DFT results

Calculations on C₁₂H₈O₂S in C2/c, monoclinic with r²SCAN+D3(BJ) yield a volume of 10.3 Å³/atom. Measurements on it find a volume of 10.61 Å³/atom (173 K, diffraction).
Calculations on CaPdGa in P21/c (+2% biaxial strain in the (100) plane) with PET-OMat-S (machine-learned potential) yield a volume of 21.7 Å³/atom.
With r²SCAN, we obtain for RuCs₂F₆ in P-3m1, trigonal a volume of 18.6 Å³/atom.
Calculations on CrCsS₂ in Immm, orthorhombic with GGA-PBEsol yield a volume of 27.2 Å³/atom.
Calculations on Ni₃Te₄ in R-3m, rhombohedral (at p = 15 GPa) with HSE yield a volume of 17.5 Å³/atom.
Calculations on Sn₃Np in Pm-3m, cubic (biaxially strained by +1.5% in the (001) plane) with GGA-PBEsol yield a volume of 24.2 Å³/atom. Experiment gives unstrained Sn3Np (Pm-3m) a volume of 24.77 Å³/atom (diffraction).
With MACE-MPA-0 (machine-learned potential), we obtain for NiGe (nickel monogermanide) in P2₁3, cubic a volume of 13.0 Å³/atom. Measurements on NiGe (Pnma) find a volume of 13.40 Å³/atom (diffraction).
With r²SCAN, we obtain for PbCoCu₂Se₄ in I-42m, tetragonal a volume of 23.3 Å³/atom.
Calculations on AgSc4AlSe8 in P-42m (-1.2% uniaxial strain along [100]) with SevenNet-l3i5 (machine-learned potential) yield a volume of 30.6 Å³/atom.
Calculations on RhCdTe in F-43m, cubic with r²SCAN yield a volume of 21.6 Å³/atom.
With GGA-PBEsol, we obtain for Sc₃SiS₂ in Immm, orthorhombic (biaxially strained by -1% in the (001) plane) a volume of 17.7 Å³/atom.
Calculations on ZrTiO4 in I41md with PET-OMAD-S+D3(BJ) (machine-learned potential) yield a volume of 11.3 Å³/atom.
Calculations on Hf2AlO5 in Cmcm with r²SCAN yield a volume of 12.2 Å³/atom.
Calculations on Al₂HfF₈ in C2/m, monoclinic (biaxially strained by -1% in the (010) plane) with HSE yield a volume of 13.3 Å³/atom.
Calculations on high quartz (silicon(IV) oxide) with GGA-PBEsol yield a volume of 13.8 Å³/atom. Experimentally, it has a volume of 13.23 Å³/atom (diffraction).
With PBEsol+D3, we obtain for Ga₂SiSe in I-42d, tetragonal a volume of 22.9 Å³/atom.